Simulation summary

With r2SCAN+rVV10, we obtain for Zn(CN)(NH₂) (space group Pmc2₁, #26) a V/N of 11.4 Å³/atom. With r2SCAN meta-GGA, we obtain for Tc₂RuC (space group P6₃/mmc, #194) a V/N of 11.9 Å³/atom. Calculations on K₃Ta₃O₆(BO₃)₂ (space group P-62m, #189) with r2SCAN+rVV10 yield a V/N of 13.0 Å³/atom. In experiments on it, the volume is 13.02 Å³/atom (diffraction). Calculations on LiAgTe2 (space group Pnma) (no spin) with r2SCAN+rVV10 yield a V/N of 25.8 Å³/atom. With r2SCAN meta-GGA, we obtain for tetragonal InTe (space group I4/mcm) a V/N of 33.3 Å³/atom. In experiments on InTe (Fm-3m), the volume is 29.22 Å³/atom (diffraction). With r2SCAN+rVV10, we obtain for V₂Ga₅ (space group P4/mbm, #127) a V/N of 15.3 Å³/atom. In the lab, it shows a volume of 15.47 Å³/atom (diffraction). Calculations on ZrNbCAs (space group P-3m1, #164) with r2SCAN meta-GGA yield a V/N of 15.3 Å³/atom. With r2SCAN meta-GGA, we obtain for Sc₂B₂S (space group P-6m2, #187) a V/N of 12.9 Å³/atom. Calculations on RbNbO₃ (space group R3m, #160) with r2SCAN+rVV10 yield a V/N of 13.5 Å³/atom. As measured, RbNbO3 (P-1) has a volume of 17.27 Å³/atom (diffraction). With r2SCAN meta-GGA, we obtain for MgPd₂As (space group Fm-3m, #225) a V/N of 15.6 Å³/atom. With r2SCAN+rVV10, we obtain for TlAuCl4 (space group P4/mcc) a V/N of 28.1 Å³/atom. When TlAuCl4 (C2/c) is measured, the volume is 28.26 Å³/atom (diffraction). Calculations on In₂Se₂S (space group R3m, #160) with optB86b-vdW yield a V/N of 26.3 Å³/atom. Calculations on Rh₂CoSn (space group I4/mmm, #139) with r2SCAN meta-GGA yield a V/N of 14.7 Å³/atom. Calculations on Sr₂Ca₂InSb (space group P2₁/m, #11) with r2SCAN+rVV10 yield a V/N of 34.8 Å³/atom. Calculations on CaZn(SeCN)₄ (space group P-1, #2) with r2SCAN meta-GGA yield a V/N of 21.4 Å³/atom. Calculations on BaZnSi₂O₆ (space group Pmmm, #47) with r2SCAN meta-GGA yield a V/N of 9.8 Å³/atom. Calculations on Tl₃OBr (space group Pnma, #62) with r2SCAN meta-GGA yield a V/N of 28.2 Å³/atom. With r2SCAN meta-GGA, we obtain for AgNbO₃ (space group Pmc2₁, #26) a V/N of 12.3 Å³/atom. Measurements on AgNbO3 (Pbcm) find a volume of 12.15 Å³/atom (292 K, diffraction). Calculations on CaGeO₃ (space group Imma, #74) with HSE06 hybrid DFT yield a V/N of 10.3 Å³/atom. In experiments on CaGeO3 (Pnma), the volume is 10.32 Å³/atom (diffraction). Calculations on BaDyS₂ (space group Fd-3m, #227) with GGA-PBEsol yield a V/N of 24.8 Å³/atom. With r2SCAN meta-GGA, we obtain for LiGaH₄ (space group I4₁/a, #88) a V/N of 9.8 Å³/atom. With r2SCAN+rVV10, we obtain for RbB₂F₇ (space group P1, #1) a V/N of 14.0 Å³/atom. Calculations on KScH₂O (space group P4/mmm, #123) with r2SCAN meta-GGA yield a V/N of 13.7 Å³/atom. With HSE06+D3, we obtain for YSbBr₃Cl₃ (space group R3, #146) a V/N of 30.9 Å³/atom.